DFT results

Q: What does r²SCAN+rVV10 give for RbNi3O4 in P4/mmm?
A: The ρ is 4.40 g/cc, the ΔE vs. competing phases is 190 meV atom⁻¹ and the cohesive energy per atom is 4.46 eV/atom.

Task: estimate the r2SCAN result for Re4CoOs2Ir in Amm2.
Answer: modulus of elasticity in shear 237.4 GPa and Young's modulus E 593 GPa

Task: estimate the r2SCAN result for tetragonal Mn2Sb in P4/nmm (remark: the magnetic order is undecided).
Answer: largest atomic magnetic moment 4.24 Bohr magnetons, volume magnetization μ_0M 0.18 T, magnitude of the spin polarization at the Fermi level 52 % and magnetic energy difference ΔE = E_other − E_FM (lowest-energy other order) -70 meV per magnetic atom
In the lab, it shows an ordered moment of 3.87 μB (single crystal, for Mn, single-crystal neutron diffraction extrapolated to 0 K) and a saturation magnetisation of 0.29 T (293 K).

Task: estimate the r2SCAN result for Gd2ZrPt2 in R-3 (remark: the magnetic order is undecided).
Answer: largest atomic magnetic moment 7.14 Bohr magnetons, volume magnetization μ_0M 0.00 T, magnitude of the spin polarization at the Fermi level 0.0 % and magnetic energy difference ΔE = E_other − E_FM (lowest-energy other order) 0.0 meV per magnetic atom

Q: What does r²SCAN+U give for CrUO6 in I-4?
A: The total magnetic moment per atom is 0.00 μB/atom.

Task: estimate the PBE result for PbGa2O4 in Ama2.
Answer: ρ 6.14 g/cc and cohesive energy per atom 4.60 eV/atom

Task: estimate the r2SCAN result for FeRuIr in P2/m.
Answer: V/N 13.4 Å^3/atom

Task: estimate the HSE06 result for half-Heusler TiPtSn in F-43m.
Answer: theoretical bandgap energy 1.31 eV

Task: estimate the r2SCAN result for Pt2CuAl in P4/mmm.
Answer: bulk elastic modulus 218 GPa

Q: What does r2SCAN give for β-SrCN2 in R-3m?
A: The theoretical bandgap energy is 3.55 eV.

Q: What does r2SCAN give for Tc2MnB3 in Cmcm?
A: The bulk elastic modulus is 293 GPa.

Task: estimate the r2SCAN result for LaMoN3H2 in P4mm (remark: the magnetic order is undecided).
Answer: largest atomic magnetic moment 0.16 Bohr magnetons, volume magnetization μ_0M 0.05 T, magnitude of the spin polarization at the Fermi level 2 % and magnetic energy difference ΔE = E_other − E_FM (lowest-energy other order) 1 meV per magnetic atom